Formula, Symmetry, Functional, Bulk modulus [GPa], measured
Mn3Co3Ga2, Pmmm, r2SCAN meta-GGA, 104, -
K3AgF6, P21/c, r2SCAN meta-GGA, 38, -
orthorhombic MnAl6, -, DFT-LDA, 114, -
ZrSiTe, P4/nmm, r2SCAN+D4, 49, "bulk modulus 40.9 GPa (single crystal, high-pressure single-crystal X-ray diffraction)"
GaV3O9, C2/c, r2SCAN+U, 44, -
Ce3Ni6Si2, Im-3m, r2SCAN meta-GGA, 107, -
Ra3Sn2O7, I4/mmm, r2SCAN meta-GGA, 114, -
L12 Pt3Cu, -, r2SCAN meta-GGA, 246, -
Cs4CdAs14, P21/c, r2SCAN+rVV10, 15, -
KTi4S8, R-3m, r2SCAN meta-GGA, 27, -
Mg13In3, P-6m2, r2SCAN meta-GGA, 43, -
BaLa2(Te3O8)(TeO3)2, C2/c, r2SCAN meta-GGA, 49, -
LiMg14AlO16, Pmmm, r2SCAN meta-GGA, 166, -
YSbSe3, Pnma, r2SCAN+rVV10, 33, -
SiAs, P63/mmc, r2SCAN+rVV10, 38, -
CdZnGe2Sb4, I-4, r2SCAN meta-GGA, 50, -
MgHgCd2Te4, I-42m, r2SCAN+rVV10, 42, -
Na2Mg5InSn2, I4/mmm, r2SCAN meta-GGA, 30, -
sillenite Bi12GeO20, -, r2SCAN meta-GGA, 62, bulk modulus 63.3 GPa
TiRh3Zn2, P-3m1, r2SCAN+rVV10, 214, -
Sr2Ni9Zn, Cmmm, r2SCAN meta-GGA, 119, -
Li2CoAlO4, C2/m, r2SCAN+rVV10, 162, -
Pr2CuGa3, P6/mmm, r2SCAN meta-GGA, 75, -
Ca3La3Pt4, Amm2, r2SCAN+rVV10, 68, -